First-principles data

## Li₄Mg₂AlSi (space group P4̄m2, tetragonal)
r²SCAN results
volume: 17.1 Å³/atom

## BaHgGeTe₄ (space group Ama2, orthorhombic)
r²SCAN results
formation energy: -0.71 eV/atom

## hexagonal MoTe₂
r²SCAN results
bulk modulus: 27 GPa
observed: bulk modulus = 39.4 GPa (by x-ray diffraction under pressure, on a powder)

## Rb₂KCd₇TlIn₃Sb₁₃ (space group Cm, monoclinic), temperature: 300
r2SCAN+rVV10 results
lattice thermal conductivity along c at 300 K by the Boltzmann equation in r2SCAN: 0.31 W/(m K)

## ZrWO₄ (space group R3̄m, rhombohedral)
r2SCAN+U results
formation energy: -2.88 eV/atom

## BaAg₂(O₂)Br₂ (space group I4/mmm, tetragonal)
HSE06 results
calculated least direct gap: 2.84 eV

## TiC₄ (space group R3̄m, rhombohedral)
r²SCAN results
density: 4.43 g/cm³
energy above competing phases: 744 meV/atom
cohesive energy: 6.68 eV/atom
states at Fermi level: 0.17 per eV per atom

## TaCu₃Po₄ (space group Fmm2, orthorhombic)
HSE06 results
calculated band gap: 1.33 eV